{"formula": "Ta2FeRu", "sg": "#225", "xc": "r2SCAN", "net magnetic moment [μB per atom]": 0.42}
{"formula": "Na2Mn2USe6", "sg": "#12", "xc": "r2SCAN+rVV10", "net magnetic moment [μB per atom]": 0.91}
{"formula": "C14H26MnO20S2", "sg": "#2", "xc": "r2SCAN+U+rVV10", "net magnetic moment [μB per atom]": 0.08}
{"formula": "Ti2CrIr2CuAl2", "sg": "#115", "xc": "r2SCAN", "net magnetic moment [μB per atom]": 0.00}
{"formula": "Ti2MnAg", "sg": "#123", "xc": "r2SCAN", "net magnetic moment [μB per atom]": 0.00}
{"formula": "KNaCoO3", "sg": "#15", "xc": "r2SCAN+U", "net magnetic moment [μB per atom]": 0.00}
{"formula": "Mg2CoPt9", "sg": "P4/mmm", "xc": "r2SCAN", "net magnetic moment [μB per atom]": 0.00}
{"formula": "TaMn4Ir", "sg": "#216", "xc": "r2SCAN", "net magnetic moment [μB per atom]": 0.00}
{"formula": "La2CoCuGe4", "sg": "#38", "xc": "r2SCAN", "net magnetic moment [μB per atom]": 0.00}
{"formula": "Ni5Ir3", "sg": "P4/mmm", "xc": "r2SCAN", "net magnetic moment [μB per atom]": 0.49}
{"formula": "BaCeBS4", "sg": "#11", "xc": "r2SCAN", "net magnetic moment [μB per atom]": 0.00}
{"formula": "K3AgZn2F9", "sg": "P-3m1", "xc": "r2SCAN", "net magnetic moment [μB per atom]": 0.07}
{"formula": "V3MnFe2", "sg": "#123", "xc": "r2SCAN", "net magnetic moment [μB per atom]": 0.31}
{"formula": "La4MgIn", "sg": "#12", "xc": "r2SCAN", "net magnetic moment [μB per atom]": 0.02}
{"formula": "Ba6GaGe2", "sg": "Immm", "xc": "r2SCAN", "net magnetic moment [μB per atom]": 0.24}
{"formula": "Bi2MgMnO6", "sg": "#14", "xc": "r2SCAN+U", "net magnetic moment [μB per atom]": 0.00}
{"formula": "Ti3Fe4Zn", "sg": "#123", "xc": "r2SCAN", "net magnetic moment [μB per atom]": 0.58}
{"formula": "FeGa2GeO6", "sg": "#15", "xc": "r2SCAN+U", "net magnetic moment [μB per atom]": 0.00}
{"formula": "NaYbSe2", "sg": "#194", "experiment": "NaYbSe2 (R-3m): saturation moment per atom = 0.375 μB (single crystal, in a saturating field, in the basal plane, 0.47 K, high-field magnetization)", "xc": "r2SCAN+rVV10", "net magnetic moment [μB per atom]": 0.00}
{"formula": "FeNi2", "sg": "#62", "experiment": "FeNi2 (alloy, Fm-3m): saturation moment per atom = 1.444 μB (2 K, SQUID)", "xc": "r2SCAN", "net magnetic moment [μB per atom]": 1.50}
{"formula": "NiAuO2", "sg": "#166", "xc": "r2SCAN+U", "net magnetic moment [μB per atom]": 0.29}
{"formula": "Cs4Ca3PuCl12", "sg": "Im-3m", "xc": "r2SCAN+rVV10", "net magnetic moment [μB per atom]": 0.30}
{"formula": "Tl3NpCl6", "sg": "#14", "xc": "r2SCAN+rVV10", "net magnetic moment [μB per atom]": 0.40}
{"formula": "NiSe5", "sg": "#65", "xc": "r2SCAN+rVV10", "net magnetic moment [μB per atom]": 0.00}